DFT results

Al3Sb2As in I-4m2 was studied in PET-OMat-S (machine-learned potential), where its incompressibility equals 54 GPa. Within optB88-vdW, GeBi₂Sb₂Te₇ in P3m1, trigonal (-0.8% equibiaxial strain in (0001)) is found to have a me* of 0.13 m₀. Within HSE06@PBE, elpasolite Cs2KInF6 in Fm-3m (+1.5% shear strain between [110] and [001]) is found to have a calculated energy gap of 7.6 eV. Mn₂OTe in P-6m2, hexagonal was studied in PBEsol (remark: doubtful), where its density of states within about 0.2 eV of the Fermi energy equals 0.341 states/eV per atom. Within PBE+U, Fe2HgP2O8 in Fddd is found to have a lattice parameter along the a axis of 7.060 Å, a lattice constant b of 11.63 Å and a unit-cell parameter c of 16.34 Å. α-SnO in P4/nmm was studied in PBE+D3(BJ), where its density of states within about 0.2 eV of the Fermi energy equals 0.036 states/eV per atom, its G_VRH equals 26.35 GPa, its polycrystalline Young's modulus (Hill) equals 65.45 GPa, its elastic constant C11 equals 93.85 GPa, its elastic constant C12 equals 82.65 GPa and its elastic constant C13 equals 14.49 GPa. magnesium lutetium carbide (MgLu₂C₂) in P-3m1, trigonal was studied in PBE, where its density of states within about 0.2 eV of the Fermi energy equals 0.049 states/eV per atom. Within CHGNet 0.3.0+D3(BJ) (machine-learned potential), hafnium zirconium sulfide (Hf₃ZrS₈) in C2/m, monoclinic (ε_[001] = +3%, uniaxial) is found to have a strain energy of 3.218 meV atom⁻¹ and a uniaxial stress (tension positive) of 1.740 GPa. BaSrRu2O6 in Fm-3m was studied in SevenNet-0 (machine-learned potential), where its atomic volume equals 13 Å^3/atom. In experiments on unstrained GdCo3B2 (P6/mmm), a = 5.074, c = 3.039 Å (diffraction). gadolinium cobalt boride (GdCo₃B₂) in P6/mmm, hexagonal (ε_[0001] = +3%, uniaxial) was studied in PBEsol, where its lattice parameter along the a axis equals 4.926 Å, its unit-cell parameter c equals 3.054 Å, its D_calc equals 9.203 g/cc, its mean NN distance equals 2.213 Å, its minimum distance from B to its nearest neighbors equals 2.087 Å and its longest B–X distance (X = first-shell neighbor) equals 2.087 Å. LaYP2 in P4/mmm was studied in LDA, where its density of states within about 0.2 eV of the Fermi energy equals 0.111 states/eV per atom, its G_VRH equals 56.32 GPa, its polycrystalline Young's modulus (Hill) equals 139.4 GPa, its elastic constant C11 equals 158.2 GPa, its elastic constant C12 equals 79.14 GPa and its elastic constant C13 equals 27.08 GPa. Rb2Pd3Se4 in Fddd (+0.5% uniaxial strain along [010]) was studied in HSE06, where its calculated smallest direct gap equals 1.868 eV. Within PBEsol0, scandium lanthanum aluminum oxide (Sc₂LaAlO₆) in R3, rhombohedral is found to have a calculated energy gap of 6.5 eV. Zr₄SSe₆Te in P3m1, trigonal (+1% biaxial strain parallel to (0001), zero out-of-plane strain) was studied in GFN1-xTB (tight binding) (remark: doubtful: it relaxed to a cell whose proportions differ from the given one's by over 8%), where its calculated smallest direct gap equals 0.031 eV. intermetallic Fe₆Co in C2/m, monoclinic (uniaxial strain ∥ [001]: -1.5%, transverse dimensions constant) was studied in MEAM (force field), where its strain energy equals 2.957 meV atom⁻¹ and its uniaxial stress (tension positive) equals -5.543 GPa. In experiments on MoN (P63mc), the volume is 10.01 Å³/atom (diffraction). Within r2SCAN, delta1-MoN is found to have an atomic volume of 10 Å^3/atom.